Task: estimate the DFT-PBEsol result for tetragonal Al3Ni2Co3Ti2 (P4mm) (at p = 4 GPa).
Answer: unit-cell edge length a 2.818 Å, lattice parameter c 14.78 Å, D_calc 6.661 g/cm³, ⟨dNN⟩ 2.466 Å, shortest Ni nearest-neighbour distance 2.453 Å and longest center-to-vertex distance in the Ni coordination polyhedron 2.859 Å

Q: What does DFT-r2SCAN give for monoclinic WBaAs3 (C2/m)?
A: The unit-cell edge length a is 17.09 Å, the unit-cell parameter b is 4.596 Å, the lattice parameter c is 7.472 Å, the D_calc is 6.245 g/cm³, the ⟨dNN⟩ is 2.603 Å and the β (conventional cell) is 98.42 deg.

Task: estimate the DFT-PBEsol result for trigonal Mn2SrF6 (P-31m).
Answer: unit-cell edge length a 5.517 Å, lattice parameter c 5.145 Å, D_calc 3.813 g/cm³ and ⟨dNN⟩ 2.146 Å

Q: What does DFT-PBEsol give for monoclinic Al6Ag3Ni2Co (Pm)?
A: The unit-cell edge length a is 6.911 Å, the unit-cell parameter b is 2.893 Å, the lattice parameter c is 8.689 Å, the D_calc is 6.682 g/cm³, the ⟨dNN⟩ is 2.524 Å and the β (conventional cell) is 108.8 deg.

Q: What does DFT-PBEsol give for Fe3Co2Pt6Ni (Amm2)?
A: The unit-cell edge length a is 2.678 Å, the unit-cell parameter b is 5.367 Å, the lattice parameter c is 21.98 Å, the D_calc is 15.92 g/cm³, the ⟨dNN⟩ is 2.623 Å and the shortest Ni nearest-neighbour distance is 2.628 Å.

Task: estimate the DFT-r2SCAN result for NaCl-type indium monotelluride ([111] axis strained uniaxially by +2.4%).
Answer: unit-cell edge length a 6.249 Å, D_calc 6.603 g/cm³, ⟨dNN⟩ 3.124 Å, shortest In nearest-neighbour distance 3.124 Å, longest center-to-vertex distance in the In coordination polyhedron 3.124 Å and average transverse strain -0.797 %
In the lab, unstrained InTe (Fm-3m) shows a = 6.177 Å (298 K). In the lab, unstrained InTe (I4/mcm) shows a density of 6.29 g/cm³ (298 K).

Task: estimate the DFT-HSE06 result for hexagonal AgLiC2 (P-6m2) ((0001)-plane biaxial strain: +1.5%).
Answer: unit-cell edge length a 3.887 Å, lattice parameter c 5.330 Å, D_calc 3.306 g/cm³, ⟨dNN⟩ 1.712 Å, shortest Ag nearest-neighbour distance 2.046 Å and longest center-to-vertex distance in the Ag coordination polyhedron 2.046 Å

Q: What does DFT-PBEsol give for tetragonal PdIr3Ce2Si4 (P-4m2) (at p = 5 GPa)?
A: The unit-cell edge length a is 4.091 Å, the lattice parameter c is 9.796 Å, the D_calc is 10.90 g/cm³, the ⟨dNN⟩ is 2.524 Å, the shortest Si nearest-neighbour distance is 2.348 Å and the longest center-to-vertex distance in the Si coordination polyhedron is 2.429 Å.

Task: estimate the r²SCAN+D3(BJ) result for triclinic C6H3I2NSe3 (P-1) ([010] axis strained uniaxially by +3%).
Answer: unit-cell edge length a 7.199 Å, unit-cell parameter b 8.354 Å, lattice parameter c 9.995 Å, D_calc 3.480 g/cm³, ⟨dNN⟩ 1.484 Å and shortest I nearest-neighbour distance 2.106 Å

Q: What does DFT-HSE06 give for tetragonal HfBa2O4 (I4/mmm) (at p = 15 GPa)?
A: The unit-cell edge length a is 4.023 Å, the lattice parameter c is 12.95 Å, the D_calc is 8.192 g/cm³, the ⟨dNN⟩ is 2.162 Å and the mean first-shell distance at the Ba site is 2.490 Å.

Q: What does DFT-r2SCAN give for tetragonal AlAg4Sc5 (P4/mmm)?
A: The unit-cell edge length a is 3.408 Å, the lattice parameter c is 17.08 Å, the D_calc is 5.718 g/cm³, the ⟨dNN⟩ is 2.941 Å, the shortest Al nearest-neighbour distance is 2.954 Å and the longest center-to-vertex distance in the Al coordination polyhedron is 2.954 Å.

Q: What does DFT-PBEsol give for La2Zn17 (R-3m)?
A: The unit-cell edge length a is 8.966 Å, the lattice parameter c is 13.08 Å, the D_calc is 7.600 g/cm³ and the ⟨dNN⟩ is 2.623 Å.
As measured, it has a = 9.132, c = 13.334 Å (diffraction).

Task: estimate the DFT-HSE06 result for MgCdHg4S6 (Cm) (-1.6% uniaxial strain along [100]).
Answer: unit-cell edge length a 7.084 Å, unit-cell parameter b 12.56 Å, lattice parameter c 6.811 Å, D_calc 6.198 g/cm³, ⟨dNN⟩ 2.511 Å and shortest S nearest-neighbour distance 2.449 Å

Q: What does r²SCAN+D3(BJ) give for orthorhombic C2N2S (Pbca) ((100)-plane biaxial strain: +1%)?
A: The unit-cell edge length a is 6.513 Å, the unit-cell parameter b is 12.37 Å, the lattice parameter c is 8.513 Å, the D_calc is 1.629 g/cm³, the ⟨dNN⟩ is 1.264 Å and the shortest N nearest-neighbour distance is 1.157 Å.
Measurements on C2N2S (Pbca) find a = 6.87, b = 12.84, c = 8.56 Å (diffraction, on the paper's own axes).

Task: estimate the DFT-r2SCAN result for ZrVGe (I4/mmm).
Answer: unit-cell edge length a 3.735 Å, lattice parameter c 14.52 Å, D_calc 7.041 g/cm³ and ⟨dNN⟩ 2.659 Å
When ZrVGe (I4/mmm) is measured, a = 3.754, c = 14.488 Å (powder X-ray diffraction).

Task: estimate the DFT-r2SCAN result for monoclinic In5P2Bi2Sb (C2) ((001)-plane biaxial strain: +0.75%).
Answer: unit-cell edge length a 14.27 Å, unit-cell parameter b 6.425 Å, lattice parameter c 10.04 Å, D_calc 6.022 g/cm³, ⟨dNN⟩ 2.674 Å and shortest Sb nearest-neighbour distance 2.834 Å

Q: What does DFT-r2SCAN give for rhombohedral GaIn4As5 (R-3m)?
A: The unit-cell edge length a is 3.961 Å, the lattice parameter c is 48.91 Å, the D_calc is 6.772 g/cm³ and the ⟨dNN⟩ is 2.790 Å.

Task: estimate the rev-vdW-DF2 result for orthorhombic BiH3 (Ama2) (remark: doubtful).
Answer: unit-cell edge length a 7.415 Å and unit-cell parameter b 7.602 Å

Q: What does DFT-r2SCAN give for orthorhombic CuSrO2 (Cmcm) ([001] axis strained uniaxially by -2.4%)?
A: The unit-cell edge length a is 3.612 Å, the unit-cell parameter b is 16.35 Å, the lattice parameter c is 3.836 Å, the D_calc is 5.372 g/cm³, the ⟨dNN⟩ is 2.059 Å and the shortest Cu nearest-neighbour distance is 1.910 Å.
As measured, CuSrO2 (orthorhombic, zigzag Cu-O chains, Cmcm) has a = 3.574, b = 16.332, c = 3.911 Å (powder X-ray diffraction, on the paper's own axes). As measured, unstrained CuSrO2 (Cmcm) has a density of 5.32 g/cm³ (single crystal, X-ray density).

Q: What does r²SCAN+rVV10 give for trigonal VWTa2Te8 (P3m1)?
A: The unit-cell edge length a is 3.637 Å, the lattice parameter c is 28.16 Å, the D_calc is 8.329 g/cm³, the ⟨dNN⟩ is 2.759 Å, the shortest V nearest-neighbour distance is 2.718 Å and the longest center-to-vertex distance in the V coordination polyhedron is 2.718 Å.

Task: estimate the DFT-HSE06 result for rhombohedral PbCdF6 (R-3) (at p = 6 GPa).
Answer: unit-cell edge length a 5.020 Å, lattice parameter c 15.22 Å, D_calc 6.503 g/cm³, ⟨dNN⟩ 2.067 Å and mean Pb-site bond distance (CN = 6) 2.048 Å

Q: What does DFT-r2SCAN give for monoclinic Rb2Ge3Te5 (C2/m)?
A: The unit-cell edge length a is 16.97 Å, the unit-cell parameter b is 4.346 Å, the lattice parameter c is 11.33 Å, the D_calc is 4.671 g/cm³, the ⟨dNN⟩ is 2.917 Å and the β (conventional cell) is 119.1 deg.

Task: estimate the DFT-PBEsol result for triclinic Tl4Ag4S6TeSe (P1).
Answer: unit-cell edge length a 7.263 Å, unit-cell parameter b 7.297 Å, lattice parameter c 8.420 Å, D_calc 6.500 g/cm³, ⟨dNN⟩ 2.531 Å and shortest Se nearest-neighbour distance 2.625 Å

Q: What does DFT-HSE06 give for triclinic AlAsSSe3 (P1) ([010] axis strained uniaxially by -0.8%)?
A: The unit-cell edge length a is 5.896 Å, the unit-cell parameter b is 5.971 Å, the lattice parameter c is 6.234 Å, the D_calc is 3.738 g/cm³, the ⟨dNN⟩ is 2.273 Å and the shortest As nearest-neighbour distance is 2.190 Å.